formula & space group & case & functional & remark & result & experimental value \\
\hline
WTeO6 & #123 & - & PBEsol & doubtful & average ε_∞ 5.590; long-wavelength refractive index n_∞ averaged over polarisation directions 2.364 & - \\
ZrS3 & P21/m & - & PBE+D3(BJ) & doubtful & average ε_∞ 8.022; long-wavelength refractive index n_∞ averaged over polarisation directions 2.832 & - \\
zinc-blende boron monophosphide & - & - & PBE+D3(BJ) & - & average ε_∞ 9.149; long-wavelength refractive index n_∞ averaged over polarisation directions 3.025; optical anisotropy Δn (n_e − n_o) 0.000 & electronic permittivity 8.2 (zinc-blende), refractive index 3.1 (zincblende, 300 K) \\
Cs5NaSe3 & #189 & fixed Rb5NaSe3 cell & PBEsol & doubtful & average ε_∞ 4.345; long-wavelength refractive index n_∞ averaged over polarisation directions 2.085 & - \\
CaMgGe & #216 & - & PBEsol & doubtful & average ε_∞ 13.37; long-wavelength refractive index n_∞ averaged over polarisation directions 3.657 & - \\
zinc-blende AlAs & F-43m & at 6 GPa & PBE+D3(BJ) & - & average ε_∞ 9.068 & AlAs (sphalerite, F-43m) at ambient pressure: electronic permittivity 8.16 (extrapolated to high frequency) \\
calcia & - & - & r2SCAN+D3(BJ)-ATM & - & average ε_∞ 3.526 & electronic permittivity 3.27 \\
gallium(III) phosphide & #166 & +3.6% equibiaxial strain in (0001), other strain components zero & PBEsol & doubtful & average ε_∞ 13.31; long-wavelength refractive index n_∞ averaged over polarisation directions 3.648 & unstrained GaP (F-43m): refractive index 3.0379 (at 2000 nm, minimum deviation in a prism); unstrained GaP (cubic, F-43m): electronic permittivity 9.1 \\
dipotassium trisulfide & #36 & under biaxial strain of -3% in the (001) plane & PBEsol & doubtful & average ε_∞ 4.640; long-wavelength refractive index n_∞ averaged over polarisation directions 2.154 & - \\
HgCd3S4 & Pm & at 4.5 GPa & PBEsol & doubtful & average ε_∞ 7.329; long-wavelength refractive index n_∞ averaged over polarisation directions 2.707 & - \\
LiCu3O2 & R-3m & - & PBEsol & doubtful & average ε_∞ 7.293; long-wavelength refractive index n_∞ averaged over polarisation directions 2.701 & - \\
InAlN2 & P3m1 & -0.75% uniaxial strain along [0001] & LDA & doubtful & average ε_∞ 6.178 & - \\
HfPtS4 & #10 & under biaxial strain of +0.8% in the (100) plane & PBE+D3(BJ) & doubtful & average ε_∞ 12.40; long-wavelength refractive index n_∞ averaged over polarisation directions 3.522 & - \\
muriate of potash & - & - & LDA & - & average ε_∞ 2.511; long-wavelength refractive index n_∞ averaged over polarisation directions 1.585; optical anisotropy Δn (n_e − n_o) 0.000 & electronic permittivity 2.2 (sylvite, above 10^12 Hz), refractive index 1.48 (at 1030 nm) \\
Al2B3N4P & Imm2 & +2.25% shear strain between [001] and [100] & PBE & doubtful & average ε_∞ 6.233; long-wavelength refractive index n_∞ averaged over polarisation directions 2.497 & - \\
tetragonal lead titanium oxide & - & uniaxially strained by -0.75% along [001] & PBEsol & - & average ε_∞ 6.251; long-wavelength refractive index n_∞ averaged over polarisation directions 2.500; optical anisotropy Δn (n_e − n_o) -0.066 & unstrained PbTiO3 (P4mm): electronic permittivity 6.25; unstrained PbTiO3 (tetragonal, P4mm): refractive index 2.75 (at 589 nm) \\
Rb2ClBr & P4/mmm & -1.5% biaxial strain in the (001) plane & PBEsol & - & average ε_∞ 2.790; long-wavelength refractive index n_∞ averaged over polarisation directions 1.670; optical anisotropy Δn (n_e − n_o) 0.000 & - \\
AlBN2 & #187 & P = 1 GPa & LDA & - & average ε_∞ 4.743 & - \\
zinc(II) selenide & - & under biaxial strain of -2.25% in the (110) plane & PBEsol & doubtful & average ε_∞ 7.394; long-wavelength refractive index n_∞ averaged over polarisation directions 2.719 & unstrained ZnSe (F-43m): electronic permittivity 5.7, refractive index 2.44 (at 2000 nm, 298 K) \\
MgGeN2 & R-3m & +1% biaxial strain in the (0001) plane & r²SCAN & - & average ε_∞ 5.900; long-wavelength refractive index n_∞ averaged over polarisation directions 2.429; optical anisotropy Δn (n_e − n_o) -0.220 & - \\
rock-salt lead(II) telluride & #225 & - & LDA & doubtful & average ε_∞ 33.44; long-wavelength refractive index n_∞ averaged over polarisation directions 5.782 & electronic permittivity 32, refractive index 5.5 (at 10600 nm, 298 K) \\